We ran SevenNet-0 (machine-learned potential) on Pb5SiC2 (space group P3m1) (+0.75% biaxial strain in the (0001) plane) and found that its volume is 24.5 Å³ per atom.
We ran MEAM (force field) on CoNi3 (space group Cmmm) (+2% biaxial strain in the (001) plane) and found that its volume is 11.3 Å³ per atom.
When L11 CoPt (space group R-3m) is calculated with EAM (force field), the volume is 12.9 Å³ per atom. Experiment gives CoPt (P4/mmm) a volume of 13.34 Å³/atom (diffraction).
We ran GGA-PBE on tetragonal ordered HgSe0.5Te0.5 (space group P-4m2, tetragonal) and found that its volume is 33.6 Å³ per atom.